crystal & symmetry & case & theory & result & lab value \\
\hline
chalcopyrite zinc tin diarsenide & I$\bar{4}$2d, tetragonal & at 3 GPa & PBE & unit cell dimension a 5.842 angstrom; lattice parameter c 11.74 angstrom; ρ 5.535 g/cc; mean nearest-neighbor separation 2.494 angstrom; distance from tin to the closest atom in its first coordination shell 2.622 angstrom; distance from tin to the furthest atom in its first coordination sphere 2.622 angstrom & ZnSnAs2 (I-42d) at ambient pressure: density 5.53 g/cm³ (298 K, pycnometry); ZnSnAs2 (tetragonal, I-42d) at ambient pressure: a = 5.852, c = 11.705 Å \\
Hf2Si2PI & P4mm & +2% uniaxial strain along [001] & PBEsol & unit cell dimension a 3.550 angstrom; lattice parameter c 9.030 angstrom; ρ 8.335 g/cc; mean nearest-neighbor separation 2.657 angstrom; distance from phosphorus to the closest atom in its first coordination shell 2.642 angstrom; distance from phosphorus to the furthest atom in its first coordination sphere 2.642 angstrom & - \\
orthorhombic TaNbV$_2$O$_{10}$ & Amm2, orthorhombic & +2% biaxial strain in the (001) plane & PBE & unit cell dimension a 7.103 angstrom; unit-cell edge length b 7.130 angstrom; lattice parameter c 9.037 angstrom; ρ 3.887 g/cc; mean nearest-neighbor separation 1.779 angstrom; distance from oxygen to the closest atom in its first coordination shell 1.713 angstrom & - \\
monoclinic Ti$_2$SnO$_6$ & C2, monoclinic & - & r2SCAN & unit cell dimension a 9.741 angstrom; unit-cell edge length b 5.402 angstrom; lattice parameter c 6.064 angstrom; ρ 3.231 g/cc; mean nearest-neighbor separation 1.825 angstrom; angle between the a and c axes of the conventional cell 90.33 ° & - \\
monoclinic Cd$_4$P$_6$ICl & C2, monoclinic & +1.6% biaxial strain in the (010) plane & r2SCAN & unit cell dimension a 8.322 angstrom; unit-cell edge length b 9.106 angstrom; lattice parameter c 7.687 angstrom; ρ 4.618 g/cc; mean nearest-neighbor separation 2.441 angstrom; distance from phosphorus to the closest atom in its first coordination shell 2.190 angstrom & - \\
hexagonal TaMoS$_2$Se$_2$ & P$\bar{6}$m2, hexagonal & +2.4% biaxial strain in the (0001) plane & PBE+D3(BJ) & unit cell dimension a 3.369 angstrom; lattice parameter c 12.21 angstrom; ρ 6.902 g/cc; mean nearest-neighbor separation 2.513 angstrom; distance from molybdenum to the closest atom in its first coordination shell 2.544 angstrom; distance from molybdenum to the furthest atom in its first coordination sphere 2.544 angstrom & - \\
B2 YZn & Pm$\bar{3}$m, cubic & - & PBEsol & unit cell dimension a 3.520 angstrom; ρ 5.874 g/cc; mean nearest-neighbor separation 3.048 angstrom; minimum Zn–neighbor distance d$_{min}$ 3.048 angstrom & a = 3.56 Å (diffraction) \\
cubic Ba$_2$ZrPbO$_6$ & Fm$\bar{3}$m, cubic & -0.75% biaxial strain in the (111) plane & r2SCAN & unit cell dimension a 8.463 angstrom; ρ 7.332 g/cc; mean nearest-neighbor separation 2.266 angstrom; distance from barium to the closest atom in its first coordination shell 2.979 angstrom; distance from barium to the furthest atom in its first coordination sphere 3.009 angstrom; relative change in the (111) interplanar spacing 0.576 % & - \\
Cd2HgSeTe2 & P3m1 & - & PBEsol & unit cell dimension a 4.507 angstrom; lattice parameter c 11.03 angstrom; ρ 6.499 g/cc; mean nearest-neighbor separation 2.733 angstrom & - \\
hexagonal ordered Ge$_{0.25}$Si$_{0.75}$ & P$\bar{6}$m2, hexagonal & +0.75% biaxial strain in the (11-20) plane & PBEsol & unit cell dimension a 3.890 angstrom; lattice parameter c 12.88 angstrom; ρ 3.104 g/cc; mean nearest-neighbor separation 2.376 angstrom; distance from silicon to the closest atom in its first coordination shell 2.371 angstrom; distance from silicon to the furthest atom in its first coordination sphere 2.432 angstrom & - \\
β-bismuth(I) iodide & C2/m, monoclinic & +1% biaxial strain in the (100) plane & r2SCAN+D3(BJ) & unit cell dimension a 14.70 angstrom; unit-cell edge length b 4.422 angstrom; lattice parameter c 10.71 angstrom; ρ 6.751 g/cc; mean nearest-neighbor separation 3.086 angstrom; distance from iodine to the closest atom in its first coordination shell 3.115 angstrom & BiI (C2/m): a = 14.386, b = 4.43, c = 10.493 Å (on the paper's own axes) \\
tetragonal SrCaTi$_2$O$_6$ & I$\bar{4}$2m, tetragonal & - & PBE & unit cell dimension a 5.474 angstrom; lattice parameter c 7.882 angstrom; ρ 4.492 g/cc; mean nearest-neighbor separation 2.081 angstrom & - \\